{"formula": "tetragonal SrLaFeO4", "sg": "I4mm", "xc": "r2SCAN+U", "largest atomic moment [μB]": 3.86, "magnetisation [T]": 0.00, "lead of parallel spins over the best other order [meV per magnetic atom]": -228, "measured": "SrLaFeO4 (K2NiF4 type, I4/mmm): ordered moment = 4.96 μB (single crystal, for Fe)"}
{"formula": "rhombohedral Ca3GeN3", "sg": "R-3", "xc": "r2SCAN meta-GGA", "net moment [μB per atom]": 0.00}
{"formula": "orthorhombic Sc3Sn7", "sg": "Cmmm", "case": "(130) slab", "xc": "r2SCAN meta-GGA", "work function [eV]": 4.28}
{"formula": "tetragonal PrRhI", "sg": "P4/nmm", "xc": "r2SCAN+D4", "shear modulus [GPa]": 14, "Young's modulus [GPa]": 36}
{"formula": "BaCa6O(PO4)4", "sg": "R-3m", "xc": "r2SCAN meta-GGA", "volume [Å³ per atom]": 13.0, "measured": "BaCa6O(PO4)4 (C2/m): volume = 13.06 Å³/atom (294 K, diffraction)"}
{"formula": "tetragonal LaCo2Ge2", "sg": "I4/mmm", "case": "(001) slab", "xc": "BEEF-vdW, on RPBE's structures", "adsorption energy of H by BEEF-vdW [eV]": 0.13}
{"formula": "tetragonal YAlC", "sg": "P4/nmm", "xc": "r2SCAN meta-GGA", "density [g/cm³]": 4.21, "cohesive energy [eV/atom]": 5.54, "states at Fermi level [per eV per atom]": 0.216}
{"formula": "orthorhombic CuPtAsS2", "sg": "Cmc21", "case": "(130) slab", "xc": "r2SCAN meta-GGA", "work function [eV]": 5.32}
{"formula": "monoclinic KBiO2", "sg": "C2/c", "xc": "HSE06 hybrid DFT", "calculated least direct gap [eV]": 2.71, "calculated band gap with spin-orbit coupling [eV]": 2.68}
{"formula": "monoclinic NaSr8Mn15Sb16", "sg": "Cm", "xc": "r2SCAN+rVV10", "remark": "the magnetic order is undecided", "net moment [μB per atom]": 0.13}
{"formula": "orthorhombic HfO2", "sg": "Pca21", "case": "gold interstitial", "xc": "the study of a defect (r2SCAN, against HSE06's band edges)", "defect's formation energy in mid-gap, under the growth that favours it [eV]": 7.37, "interstitial's formation energy in mid-gap, from its element [eV]": 7.37}
{"formula": "rocksalt BaS", "sg": "Fm-3m", "xc": "HSE06 hybrid DFT", "calculated least direct gap [eV]": 3.25, "measured": "smallest direct gap = 3.94 eV (NaCl type, single crystal, 2 K, direct gap at X point)"}
{"formula": "orthorhombic Ta3ZnN", "sg": "Cmcm", "xc": "r2SCAN meta-GGA", "shear modulus [GPa]": 106, "Young's modulus [GPa]": 278}
{"formula": "cubic Sc3ReO", "sg": "Pm-3m", "case": "(100) slab", "xc": "r2SCAN meta-GGA", "surface energy [J/m²]": 1.46}
{"formula": "rhombohedral AgAu", "sg": "R-3m", "case": "(02-21) slab", "xc": "r2SCAN meta-GGA", "work function [eV]": 4.64}
{"formula": "orthorhombic TaRuP", "sg": "Pnma", "case": "(210) slab", "xc": "r2SCAN meta-GGA", "work function [eV]": 4.45}